Computed values

DFT-r2SCAN run on Zr2ZnH2 (#139) finished: resistivity at 300 K = 43.7 μΩ cm
DFT-PBEsol run on CsCl-type MgRh (#221) finished: resistivity at 300 K = 5.1 μΩ cm
DFT-PBEsol run on CuAu-type NaBi finished: resistivity at 300 K = 24.5 μΩ cm
DFT-r2SCAN run on SrRuPH (#129) finished: resistivity at 300 K = 26.6 μΩ cm
DFT-PBEsol run on Na2PdF (R-3m) finished: resistivity at 300 K = 13.1 μΩ cm
DFT-PBEsol run on HfTiOs2 (#225) finished: resistivity at 300 K = 5.2 μΩ cm
DFT-PBEsol run on YRu2P2 (I4/mmm) finished: resistivity at 300 K = 18.0 μΩ cm
DFT-r2SCAN run on YCuZn (#44) finished: resistivity at 300 K = 43.5 μΩ cm
DFT-PBEsol run on MgPd2Sn2 (#164) finished: resistivity at 300 K = 11.3 μΩ cm
DFT-r2SCAN run on Rh2Be (#139) finished: resistivity at 300 K = 16.2 μΩ cm
DFT-PBEsol run on Ca2Cu2I (#187) finished: resistivity at 300 K = 17.6 μΩ cm
DFT-r2SCAN run on CaMoB4 (#191) finished: resistivity at 300 K = 14.8 μΩ cm
DFT-PBEsol run on MoPt2-type VPt2 finished: resistivity at 300 K = 13.3 μΩ cm
DFT-PBEsol run on Be2Zn2P3 (#119) finished: resistivity at 300 K = 48.1 μΩ cm
DFT-r2SCAN run on LiPt2Zn (#123) finished: resistivity at 300 K = 4.1 μΩ cm
DFT-r2SCAN run on PdTe2 (P-3m1) finished: resistivity at 300 K = 23.4 μΩ cm [experiment: resistivity 23 μΩ cm (single crystal, 295 K, electrical transport)]